* α-SnO (space group P4/nmm): HSE (remark: doubtful) theoretical electronic band gap 0.3 eV; vs lab value: band gap 0.7 eV